α-quartz silica (P3221, No. 154), -3% (0001) biaxial strain by MACE-MPA-0 (machine-learned potential) => mean atomic volume 12.7 Å³/atom [lab value: unstrained SiO2 (P3221): volume 12.55 Å³/atom (diffraction)]
ZrGeO4 (zirconium germanate) (Cmmm, No. 65), +2% axial strain in the [100] direction by mBJ => computed min. direct gap 2.826 eV
CrZnMgO4 (P4322, No. 95) by PBE+U => mean atomic volume 10.9 Å³/atom
Ruddlesden-Popper strontium orthostannate (I4/mmm, No. 139), +1.6% (110) biaxial strain by DFT-r2SCAN (remark: doubtful) => harmonic mean of the directional hole effective masses 1.440 m_0